| Compound | Space group | System | experimental value | Method | Remark | Result |
|---|---|---|---|---|---|---|
| Cd4Hg2SeSTe4 | C222 | +1% biaxial strain in the (001) plane | - | HSE06 | - | maximum distance from Se to its first-shell neighbors 2.712 Å; out-of-plane strain normal to (001) -1.329 % |
| Zr6AlCrO2 | Amm2 | at 2 GPa | - | r2SCAN | - | average volume per atom 17 Å³ per atom |
| C10H9N3 | P-1, triclinic | 1 GPa | - | optB88-vdW | - | m_h* (harmonic average over directions) 2.980 m_0 |
| Al3Co | Immm, orthorhombic | - | - | r2SCAN | - | calculated band-gap energy 0.0 eV |
| K2NaGeOF5 | I4mm, tetragonal | - | - | r2SCAN | - | m_h* (harmonic average over directions) 2.581 m_0 |
| Ta2Au | I4/mmm, tetragonal | - | - | PBEsol | - | near-Fermi-level density of states (DOS, window half-width ≈ 0.2 eV) 0.593 states/eV per atom; avg. Fermi velocity v_F 5.693 10⁵ m/s |
| Ba2CdSeO6 | Fm-3m, cubic | - | - | BEEF-vdW | - | formation energy from the elements -1.7 eV per atom |
| TiNbMo2N4 | P-3m1, trigonal | - | - | MACE-MPA-0 (machine-learned potential) | - | C44 94.90 GPa; Poisson's ratio from the Hill-averaged bulk and shear moduli 0.331; polycrystalline longitudinal sound velocity 7.858 km/s; polycrystalline shear wave velocity 3.954 km/s; Debye temperature (elastic) 609.6 K |
| ScAg2BiS4 | P2/m, monoclinic | - | - | HSE06 | - | calculated E_g^dir 2.225 eV; 50th-percentile optical transition energy 4.610 eV |
| HfSi3C4 | Amm2 | Amm2 order | - | PBEsol | - | 50th-percentile optical transition energy 5.207 eV |
| CeIn2 | Cmmm, orthorhombic | - | - | PBEsol | - | a-axis length 4.973 Å; b-axis lattice constant 8.622 Å; c lattice constant 3.551 Å; crystallographic density D_x 8.065 g/cm³; ⟨d_NN⟩ 3.040 Å |
| C4H12I4N2 | P-1, triclinic | 3 GPa | C4H12I4N2 (P-1) at ambient pressure: volume 14.74 Å³/atom (295 K, diffraction) | HSE06 | - | average volume per atom 13 Å³ per atom |
| CrRh4 | I4/m, tetragonal | -3% (001) biaxial strain | - | PBEsol+SOC | - | magnetic moment 0.3 μB/atom |
| FeAu4PdSb | P4/mmm | - | - | HSE06 | not the ground state; doubtful: it includes the strain energy of another functional's geometry | formation energy from the elements -0.1 eV per atom |
| CaPbTe2 | P4/mmm, tetragonal | - | - | vdW-DF-cx | without LO-TO splitting | maximum zone-center phonon frequency (no LO-TO splitting) 166 cm^-1 |
| CdHfF6 | Fm-3m, cubic | - | - | AM05 | - | calculated band-gap energy 5.9 eV |
| Ba6Re2N6O | R-3, rhombohedral | - | - | HSE06 | - | magnetic moment 0.0 μB/atom |
| Al4B3P3As4 | R3m, rhombohedral | uniaxial strain ∥ [0001]: -0.75% | - | PBEsol | - | average volume per atom 18 Å³ per atom |
| NaLiRaSnSe4 | I-4, tetragonal | - | - | DD-r2SCANH | - | calculated E_g^dir 3.538 eV; 50th-percentile optical transition energy 7.007 eV |
| Sr3CoVO6 | R-3c, rhombohedral | - | - | PBE+U | - | average volume per atom 14 Å³ per atom |
| MnNi5 | P-62m, hexagonal | - | - | r2SCAN | - | average volume per atom 11 Å³ per atom |
| TaCo | Pm-3m | -3% biaxial strain in the (001) plane | - | SOGGA | not the ground state | magnetic moment 0.5 μB/atom |
| C12H11Cl3CoN6 | P-1, triclinic | 2 GPa | C12H11Cl3CoN6 (P-1) at ambient pressure: volume 11.87 Å³/atom (100 K, diffraction) | r2SCAN+rVV10 | - | average volume per atom 10 Å³ per atom |
| LaZn5 | F-43m, cubic | - | LaZn5 (P6/mmm): formation enthalpy -188 kJ/mol (give or take 0.039, at 298 K, by solution calorimetry in tin) | PET-OMAD-S (machine-learned potential) | - | formation energy from the elements -0.1 eV per atom |